{"compound": "orthorhombic BaLaAgS3", "space_group": "Cmcm", "method": "optB88-vdW", "theoretical maximum bandgap in the neighbourhood of the Fermi energy [eV]": 1.853, "theoretical E_gap (HOMO-LUMO) [eV]": 1.853}
{"compound": "CdGa2Se2Te2", "space_group": "P1", "method": "r2SCAN+D3(BJ)-ATM", "theoretical maximum bandgap in the neighbourhood of the Fermi energy [eV]": 1.703, "theoretical E_gap (HOMO-LUMO) [eV]": 1.703}
{"compound": "In4Se3S", "system": "sheet", "method": "HSE12s", "theoretical maximum bandgap in the neighbourhood of the Fermi energy [eV]": 2.401, "theoretical E_gap (HOMO-LUMO) [eV]": 2.401}
{"compound": "CuAu-ordered CuAlS2", "system": "Zn atom occupying a Cu lattice site (Zn_{Cu}), site fraction 1/16", "measured": "undoped CuAlS2 (I-42d): band gap 3.49 eV (300 K, optical)", "method": "HSE06", "theoretical maximum bandgap in the neighbourhood of the Fermi energy [eV]": 2.673, "theoretical E_gap (HOMO-LUMO) [eV]": 0.000}
{"compound": "double perovskite La2CoPtO6", "system": "In atom occupying a Co lattice site (In_{Co}), site fraction 1/4", "method": "HSE06", "remark": "doubtful: the run may have ended in a false, metastable or unconverged electronic or spin state", "theoretical maximum bandgap in the neighbourhood of the Fermi energy [eV]": 1.924, "theoretical E_gap (HOMO-LUMO) [eV]": 0.000}
{"compound": "orthorhombic MgZn2O3", "space_group": "Pmn21", "measured": "MgZn2O3 (alloy, P63mc): band gap 3.99 eV (film, optical transmission)", "method": "HSE06", "theoretical maximum bandgap in the neighbourhood of the Fermi energy [eV]": 2.976, "theoretical E_gap (HOMO-LUMO) [eV]": 2.976}
{"compound": "In2Ga2P3As", "space_group": "Pm", "method": "BEEF-vdW", "theoretical maximum bandgap in the neighbourhood of the Fermi energy [eV]": 0.462, "theoretical E_gap (HOMO-LUMO) [eV]": 0.462}
{"compound": "half-Heusler TiPtGe", "space_group": "F-43m", "system": "Li substituting for Pt, 1 in 8", "method": "r2SCAN", "theoretical maximum bandgap in the neighbourhood of the Fermi energy [eV]": 0.719, "theoretical E_gap (HOMO-LUMO) [eV]": 0.000}
{"compound": "H4MnPO5F", "space_group": "P-1", "system": "Cr substituting for Mn, 1 in 4", "method": "HSE06", "theoretical maximum bandgap in the neighbourhood of the Fermi energy [eV]": 3.585, "theoretical E_gap (HOMO-LUMO) [eV]": 3.585, "total spin moment per cell [μ_B]": 19, "highest spin magnetic moment among all atomic sites [μ_B]": 4.460}
{"compound": "MgCd7Se3Te5", "space_group": "Cm", "system": "neutral Cd vacancy (site 2 of 5), 32-atom cell", "method": "HSE06", "theoretical maximum bandgap in the neighbourhood of the Fermi energy [eV]": 1.546, "theoretical E_gap (HOMO-LUMO) [eV]": 0.000}
{"compound": "HfSnSi2O8", "space_group": "Cmmm", "method": "HSE06", "theoretical maximum bandgap in the neighbourhood of the Fermi energy [eV]": 4.793, "theoretical E_gap (HOMO-LUMO) [eV]": 4.793}
{"compound": "Chevrel-phase Mo3Se4", "system": "Te atom occupying a Se lattice site (Te_{Se}) (3-fold site), with 12.5% tellurium", "measured": "undoped Mo3Se4 (Chevrel phase, R-3): band gap 0 eV (a metal, no gap)", "method": "HSE06", "theoretical maximum bandgap in the neighbourhood of the Fermi energy [eV]": 1.332, "theoretical E_gap (HOMO-LUMO) [eV]": 0.067}